Simulation summary

DFT-PBEsol run on MnFe3 (space group Cmmm) (remark: doubtful) finished: DOS near EF (about ±0.2 eV) = 1.699 states/eV per atom, mean magnitude of the group velocity on the Fermi surface = 2.877 10⁵ m/s
DFT (LDA) run on shandite Ni3Sn2S2 finished: DOS near EF (about ±0.2 eV) = 0.485 states/eV per atom
DFT-PBE run on Mg2CdWTe6 (space group Imm2) (remark: doubtful) finished: DOS near EF (about ±0.2 eV) = 0.198 states/eV per atom
MS2 run on PtPd3SiGe3 (space group Pm), +2% biaxial strain in the (001) plane, other dimensions held finished: DOS near EF (about ±0.2 eV) = 0.266 states/eV per atom
rev-vdW-DF2 run on Hf3ZrN4 (space group C2/m), -1% uniaxial strain along [001] finished: DOS near EF (about ±0.2 eV) = 0.294 states/eV per atom
DFT-PBE run on WC-type MoC, -1% uniaxial strain along [0001] finished: DOS near EF (about ±0.2 eV) = 0.216 states/eV per atom, mean magnitude of the group velocity on the Fermi surface = 5.623 10⁵ m/s, elastic strain energy = 2.700 meV/atom, uniaxial stress (+ tensile, − compressive) = -8.029 GPa
GFN1-xTB (tight binding) run on ZrWS3Se (space group P3m1) (remark: doubtful: it relaxed to a cell whose proportions differ from the given one's by over 8%) finished: DOS near EF (about ±0.2 eV) = 0.221 states/eV per atom, modulus of rigidity (Hill average) = 23.64 GPa, Hill-averaged Young's modulus = 62.31 GPa, elastic constant C11 = 144.5 GPa, elastic constant C12 = 53.41 GPa, elastic constant C13 = 17.87 GPa
DFT-PBEsol run on full-Heusler Co2CrGa finished: DOS near EF (about ±0.2 eV) = 1.007 states/eV per atom, mean magnitude of the group velocity on the Fermi surface = 1.306 10⁵ m/s, spin polarization near the Fermi level = 94.78 %, modulus of rigidity (Hill average) = 83.81 GPa, Hill-averaged Young's modulus = 224.0 GPa, elastic constant C11 = 272.9 GPa
RPBE run on Ni, -2.25% uniaxial strain along [110], other dimensions held finished: DOS near EF (about ±0.2 eV) = 1.691 states/eV per atom, mean magnitude of the group velocity on the Fermi surface = 2.786 10⁵ m/s, spin polarization near the Fermi level = -79.84 %, highest spin moment of any atom = 0.674 μB, elastic strain energy = 6.065 meV/atom, uniaxial stress (+ tensile, − compressive) = -8.035 GPa [experiment: unstrained Ni (Fm-3m): ordered moment = 0.6 μB (for Ni, reduced to saturation at 0 K)]
TPSS run on MoGe (space group P213) finished: DOS near EF (about ±0.2 eV) = 0.743 states/eV per atom
DFT-PBE run on zinc-blende GaBi (space group F-43m) finished: DOS near EF (about ±0.2 eV) = 0.123 states/eV per atom
PBE+SOC run on HfPtSi2 (space group Pmc21), -3.6% biaxial strain in the (010) plane finished: DOS near EF (about ±0.2 eV) = 0.470 states/eV per atom
DFT-PBE run on Ni4AuCuSn2 (space group Amm2), -0.5% uniaxial strain along [100] finished: DOS near EF (about ±0.2 eV) = 0.581 states/eV per atom
DFT-PBE run on Ag (space group Fm-3m), at 6 GPa finished: DOS near EF (about ±0.2 eV) = 0.264 states/eV per atom, mean magnitude of the group velocity on the Fermi surface = 14.20 10⁵ m/s
revTPSS run on VMoO5 (space group I4mm) finished: DOS near EF (about ±0.2 eV) = 0.285 states/eV per atom
SCAN run on PtNiGeSi (space group Pm) finished: DOS near EF (about ±0.2 eV) = 0.296 states/eV per atom